Simulation summary

Within bond-order (force field), Cd2SeTe in R3m, rhombohedral (+2.4% biaxial strain in the (0001) plane, other dimensions held) is found to have an energy relative to the unstrained cell of 11.18 meV/atom and a mean in-plane stress, positive in tension of 2.280 GPa. Within optB88-vdW, gamma′-Ni3Al in Pm-3m is found to have a magnetic moment of 0.17 μB/atom. As measured, Ni3Al (Pm-3m) has a saturation moment per atom of 0.0575 μB (L12). WTiO4 in Cmmm, orthorhombic (at 6 GPa) was studied in DFT (PBEsol), where its longest distance from W to its first shell of neighbours equals 2.004 Å and its change in volume equals -2.196 %. Within DFT (PBEsol), Ba2LaTaO6 in R-3, rhombohedral is found to have a formation energy of -3.17 eV/atom. TiIn3N4 in Pm-3m, cubic was studied in DFT (PBE), where its theoretical band gap equals 0.00 eV. Ti2CuAl2 in R3m was studied in PET-OMat-S (machine-learned potential), where its lowest optical phonon at the zone centre (negative if imaginary) equals 79.14 cm⁻¹. Within GFN1-xTB (tight binding), SnSi3C2Ge2 in Cm, monoclinic (+0.5% biaxial strain in the (010) plane) is found to have a volume of 16.2 Å³/atom. MnCoPd2 in Pmmm (-0.5% uniaxial strain along [001]) was studied in MACE-MPA-0 (machine-learned potential), where its energy relative to the unstrained cell equals 0.193 meV/atom and its uniaxial stress, positive in tension equals -0.869 GPa. Within PET-MAD-S 1.6 (machine-learned potential), AlGa3O6 in Cm, monoclinic is found to have a volume of 10.2 Å³/atom. Within DFT (PBE), Fe3SSe2 in P-6m2 is found to have a magnetic moment of 1.13 μB/atom. Fe2PtNi5 in Pmmm, orthorhombic was studied in SevenNet-0 (machine-learned potential), where its formation energy equals -0.04 eV/atom. Within RPBE, SrCrO4 in I41/amd is found to have a theoretical band gap of 2.48 eV. In the lab, SrCrO4 (monazite-type, P21/c) shows a band gap of 2.45 eV (optical absorption). Within DFT (PBE), GeHfO4 in P21, monoclinic is found to have a formation energy of -2.43 eV/atom. Within DFT (PBE), GaHfN2F in P-6m2 is found to have a formation energy of -1.12 eV/atom. Within r2SCAN+D3(BJ)-ATM+SOC, TaRuN2 in P-3m1, trigonal is found to have a density of states within about 0.4 eV of the Fermi level of 0.545 states/eV per atom. Within SevenNet-0 (machine-learned potential), CaFe2OS2 in Pmmn is found to have a volume of 19.2 Å³/atom. ilmenite-type ZnGeO3 in R-3, rhombohedral was studied in r2SCAN meta-GGA, where its density equals 6.233 g/cm³, its mean distance to the nearest neighbour equals 1.899 Å, its lattice constant a equals 4.976 Å, its lattice constant c equals 13.86 Å and its shortest distance from Zn to another atom equals 1.997 Å. Experimentally, it has a = 4.957, c = 13.86 Å (ilmenite type, high-pressure phase). Ni2GaAs in Pmn21, orthorhombic (+1% uniaxial strain along [010]) was studied in DFT (PBE), where its longest distance from Ni to its first shell of neighbours equals 2.982 Å and its mean transverse strain equals -0.399 %. Within rev-vdW-DF2, Ca2OS in P-4m2 is found to have a lowest optical phonon at the zone centre (negative if imaginary) of -203.2 cm⁻¹. Within PBE+D3(BJ), Cu3CSe in Pmmm (+0.5% uniaxial strain along [100]) is found to have a theoretical band gap of 0.00 eV. WMoS3Se in P3m1, trigonal was studied in HSE06@PBE, where its theoretical band gap equals 1.22 eV. A 2D sheet of WSeTe was studied in PET-OMAD-S (machine-learned potential) (remark: without LO-TO splitting), where its highest zone-center phonon equals 281 cm-1. Within DFT-LDA, a sheet of ZrS2 (+2% biaxial strain in its plane) is found to have an energy relative to the unstrained cell of 8.868 meV/atom and a mean in-plane stress, positive in tension of 1.814 N/m. A sheet of ReSTe (on the lattice of WSTe) was studied in r2SCAN meta-GGA (remark: doubtful), where its work function equals 3.76 eV.